WC run on Cs4HFI2 (Cmmm) finished: electron effective mass m* = 0.60 mₑ
rev-vdW-DF2 run on TiAl3 (Cmmm), neutral aluminum-site vacancy (next to 10 Al and 2 Ti), 36-atom cell, Ti-rich (remark: doubtful: it includes the strain energy of another functional's geometry) finished: formation energy = 0.2 eV
PBEsol run on AlP, (110) film, about 10 Å thick, with Sb for the outermost P finished: mean nearest-neighbour distance = 2.389 Å, thickness excluding van der Waals radii = 8.961 Å, substituent–host NN distance in the slab = 2.564 Å
rev-vdW-DF2 run on TlBiSSe (C2/m), (1 0 0) face, 15.1 Å film finished: ionization energy = 4.4 eV
PBEsol run on GaAlPSb (R3m), (11-20) face, 6.2 Å film (remark: doubtful: it includes the strain energy of another functional's geometry) finished: surface energy σ = 0.7 J m-2
r2SCAN run on ordered Ge0.5Si0.5O2 (Cmmm), neutral oxygen-site vacancy (next to 2 Ge and 1 Si), 24-atom cell finished: average outward breathing displacement of the defect's nearest neighbours = -0.074 Å, max. displacement of host atoms = 0.168 Å
PBE run on rock-salt RbBr (Fm-3m), (110) surface, 7.4 Å film finished: calculated minimum direct band gap = 3.471 eV; vs lab value: bulk RbBr (Fm-3m): band gap 7.2 eV
r2SCAN run on wurtzite LiBr (P63mc), neutral Br vacancy, 36-atom cell finished: total spin magnetic moment of the cell = 0.999 Bohr magnetons, maximum atom-resolved spin moment = 0.007 Bohr magnetons
optB88-vdW run on Nb2S3Te (P3m1), neutral Te vacancy, 24-atom cell (remark: doubtful) finished: electronic DOS in a window of about ±0.4 eV centered on the Fermi energy = 0.574 states/eV per atom
PBEsol run on MnNiTi2O6 (R3) (remark: not the ground state) finished: unit-cell parameter a = 5.042 Å, cell parameter along the c axis = 13.84 Å
HSE06+D3(BJ)-ATM run on LiLaTiO4 (P4/nmm), (100) surface, 7.5 Å film finished: ionization energy = 6.0 eV
r2SCAN run on Cu2PdSn (P21/m) finished: shortest nearest-neighbor distance = 2.544 Å